First-principles data

TaNi2 (#191), at the lattice parameters of MoNi2 / r²SCAN+rVV10 / computed band gap 0.00 eV
VSn2S5Se (#156), at the lattice parameters of ZrSn2S5Se / HSE06+D3(BJ) / net magnetization 0.11 μB per atom
orthorhombic LaYO3 (Pnma), at 9 GPa / B3LYP / computed direct band gap 6.701 eV
Cd3PBrI2 (#6) / r2SCAN / unit-cell parameter a 7.223 angstrom / lattice parameter b 4.436 angstrom / c-axis lattice parameter 7.762 angstrom / ρ 4.688 g/cm3 / average nearest-neighbor distance ⟨d_NN⟩ 2.638 angstrom / angle β between the conventional lattice vectors a and c 91.29 degrees
Ag2In3Sn (#42) / PET-OMat-S (machine-learned potential) / average volume per atom 23.6 Å³ per atom
Na6OTe2 (#225) / SevenNet-l3i5 (machine-learned potential) (remark: without LO-TO splitting) / top zone-centre optical mode 393 cm^-1
RbIn2TlSe4 (#187), -1% biaxial strain parallel to (10-10) / HSE06 / computed direct band gap 1.666 eV
LiRhSe2 (#160) / HSEsol / computed band gap 1.58 eV
anatase TiO2, uniaxial strain ε = +1% along [110] / rev-vdW-DF2 / computed band gap 2.02 eV; vs expt.: unstrained TiO2 (anatase, I41/amd): band gap 3.2 eV
Cu4Ni2Sn3Sb3 (#155), +3% biaxial strain in (11-20), no Poisson relaxation / PET-OMat-S (machine-learned potential) / strain energy E_s 18.84 meV/atom / ⟨σ_∥⟩ (tension positive) 4.938 GPa
NbIn3 (I4/mmm) / PBEsol (remark: without LO-TO splitting) / top zone-centre optical mode 182 cm^-1
CaSn2S3 (I4/mmm), +1.5% uniaxial strain along [100] / vdW-DF3-opt2 / average volume per atom 24.1 Å³ per atom
ordered Si0.5Ge0.5 (#115), uniaxial strain ε = +3% along [100] / MACE-MPA-0 (machine-learned potential) / strain energy E_s 6.870 meV/atom / uniaxial stress (+ tensile, − compressive) 3.317 GPa
LaBrI2 (#63), -3% biaxial strain parallel to (010) / rVV10 / average volume per atom 35.9 Å³ per atom
HfSc2Ru3 (#123) / MS1 / electronic DOS in a window of about ±0.2 eV centered on the Fermi energy 0.535 states/eV per atom
Ti2Hf5C7 (#160) / B3LYP / computed band gap 1.84 eV
MgMoIr2 (#123) / v2-sregTM / computed band gap 0.00 eV
V4GaAlN2 (#187) / OFR2 / average volume per atom 11.4 Å³ per atom
tetragonal PbTiO3 (P4mm), +3% biaxial strain in the (100) plane / LDA / average volume per atom 12.4 Å³ per atom; vs expt.: unstrained PbTiO3 (P4mm): volume 12.67 Å³/atom (158 K, diffraction)
PtGe (P3m1) / PBEsol / lowest optical phonon frequency at Γ (imaginary shown as negative) 42.46 cm^-1
ordered PbS0.2Te0.8 (#166) / PBEsol (remark: without LO-TO splitting) / top zone-centre optical mode 181 cm^-1
ordered In0.8Al0.2N (#160), uniaxial strain ε = -1.5% along [1-100] / HISS / computed direct band gap 1.729 eV / strain energy E_s 1.909 meV/atom / uniaxial stress (+ tensile, − compressive) -2.836 GPa
Ag2CuAsS4 (#121) / r2SCAN / average volume per atom 21.0 Å³ per atom
Bi4Se3 (#166) / r²SCAN+D3(BJ) / formation energy -0.30 eV per atom